Task: estimate the PBEsol result for trigonal Al$_{3}$InGa$_{2}$N$_{6}$ in P3m1, No. 156.
Answer: mean atomic volume 11.6 A^3/atom

Q: What does PBE give for tetragonal PbVO$_{2}$Se in P4/mmm, No. 123?
A: The mean atomic volume is 16.2 A^3/atom.

Task: estimate the PBE result for trigonal CdMg$_{2}$O$_{3}$ in P3m1, No. 156.
Answer: mean atomic volume 13.7 A^3/atom

Task: estimate the PBEsol result for α-Si3N4 in P31c (-1.5% biaxial strain in the (0001) plane).
Answer: mean atomic volume 10.3 A^3/atom
Experiment gives unstrained Si3N4 (P31c) a volume of 10.49 Å³/atom (diffraction).

Q: What does PBE give for Heusler LuCu$_{2}$In in Fm$\bar{3}$m, No. 225?
A: The mean atomic volume is 17.8 A^3/atom.
As measured, it has a volume of 17.24 Å³/atom (diffraction).

Task: estimate the r²SCAN result for rhombohedral LaY in R3m, No. 160.
Answer: mean atomic volume 35.2 A^3/atom

Task: estimate the PET-OMat-S (machine-learned potential) result for trigonal LaLuO$_{3}$ (lanthanum lutetium oxide) in P3m1, No. 156 (at 16 GPa).
Answer: mean atomic volume 13.2 A^3/atom

Q: What does PBEsol give for epsilon-FeSi-type nickel monosilicide ([001] axis strained uniaxially by +2.4%)?
A: The mean atomic volume is 11.2 A^3/atom.
As measured, unstrained NiSi (Pnma) has a volume of 12.15 Å³/atom (diffraction).

Q: What does PBE give for cubic Cs$_{2}$CuAlI$_{6}$ in Fm$\bar{3}$m, No. 225?
A: The mean atomic volume is 38.2 A^3/atom.

Task: estimate the PBEsol result for rhombohedral MgBi$_{2}$TiO$_{6}$ in R$\bar{3}$, No. 148 (+1% (0001) biaxial strain).
Answer: mean atomic volume 12.4 A^3/atom

Q: What does PBE give for rhombohedral NaLiNb$_{2}$O$_{6}$ in R3, No. 146 (+1.6% (11$\bar{2}$0) biaxial strain)?
A: The mean atomic volume is 12.1 A^3/atom.

Task: estimate the PET-OMAD-S (machine-learned potential) result for rhombohedral Cs$_{6}$OCl$_{4}$ in R$\bar{3}$c, No. 167 ([11$\bar{2}$0] axis strained uniaxially by -0.8%).
Answer: mean atomic volume 37.1 A^3/atom
In the lab, unstrained Cs6OCl4 (R-3c) shows a volume of 38.18 Å³/atom (diffraction).

Task: estimate the PBEsol result for hexagonal close-packed zirconium.
Answer: mean atomic volume 22.5 A^3/atom
Experimentally, it has a volume of 23.28 Å³/atom (diffraction).

Q: What does SevenNet-0 (machine-learned potential) give for hexagonal Pd$_{6}$GeSi$_{2}$ in P$\bar{6}$2m, No. 189 (remark: doubtful: it relaxed to a cell whose proportions differ from the given one's by over 8%)?
A: The mean atomic volume is 15.0 A^3/atom.

Q: What does MACE-MPA-0 (machine-learned potential) give for cubic niobium monocarbide (-3% (111) biaxial strain)?
A: The mean atomic volume is 11.1 A^3/atom.
Experiment gives unstrained NbC (Fm-3m) a volume of 11.16 Å³/atom (diffraction).

Q: What does SevenNet-0 (machine-learned potential) give for NaPb2O6I in Fm-3m?
A: The mean atomic volume is 14.3 A^3/atom.

Q: What does PBE+D3(BJ) give for trigonal HfSSe in P3m1, No. 156 (remark: doubtful)?
A: The mean atomic volume is 22.9 A^3/atom.

Q: What does PBE+D3(BJ) give for tetragonal CaBiS$_{2}$F in P4/nmm, No. 129?
A: The mean atomic volume is 21.1 A^3/atom.

Task: estimate the PBE+U result for GdTlVO4 in Pnma.
Answer: mean atomic volume 15.3 A^3/atom

Task: estimate the LDA result for tetragonal ZrTi$_{3}$O$_{8}$ in P$\bar{4}$m2, No. 115.
Answer: mean atomic volume 11.7 A^3/atom

Task: estimate the PBE+D3(BJ) result for CdZnO2 in Pmc21.
Answer: mean atomic volume 14.2 A^3/atom

Q: What does PBE+D3(BJ) give for Mo3ReS6Se2 in P-6m2 (+1% uniaxial strain along [1-100])?
A: The mean atomic volume is 18.0 A^3/atom.

Q: What does PBEsol give for orthorhombic AgAsF$_{4}$ in Cmmm, No. 65 (at 8 GPa)?
A: The mean atomic volume is 14.1 A^3/atom.

Q: What does PBEsol give for LiNbP2 in R-3m?
A: The mean atomic volume is 16.3 A^3/atom.

Q: What does PBE give for Li2MnTa3O8 in R3m (+3% uniaxial strain along [0001])?
A: The mean atomic volume is 11.9 A^3/atom.

Q: What does PET-MAD-S 1.6 (machine-learned potential) give for orthorhombic TiVN$_{2}$ in Pmm2, No. 25 (+1% (010) biaxial strain)?
A: The mean atomic volume is 9.3 A^3/atom.

Task: estimate the PBEsol result for tetragonal Sr$_{2}$TiNbO$_{6}$ in I4/m, No. 87 (-3% (001) biaxial strain).
Answer: mean atomic volume 11.9 A^3/atom

Task: estimate the PET-MAD-S 1.6 (machine-learned potential) result for Cd2HgS2Se in P3m1 (-0.8% biaxial strain in the (0001) plane).
Answer: mean atomic volume 26.5 A^3/atom

Q: What does PET-MAD-S 1.6 (machine-learned potential) give for monoclinic TiGe$_{2}$O$_{6}$ in C2, No. 5 ([001] axis strained uniaxially by -1.5%)?
A: The mean atomic volume is 15.1 A^3/atom.

Task: estimate the PET-OMat-S (machine-learned potential) result for orthorhombic Ta$_{3}$CN$_{2}$ in Imm2, No. 44.
Answer: mean atomic volume 11.7 A^3/atom

Q: What does non-SCC DFTB (tight binding) give for orthorhombic tridymite (silicon dioxide) in C222$_{1}$, No. 20 ([010] axis strained uniaxially by +3%)?
A: The mean atomic volume is 14.0 A^3/atom.
When unstrained SiO2 (C2221) is measured, the volume is 15.08 Å³/atom (diffraction).

Q: What does PBEsol give for tetragonal ReMoO$_{6}$ in P42$_{1}$2, No. 90 (-1% (100) biaxial strain)?
A: The mean atomic volume is 13.3 A^3/atom.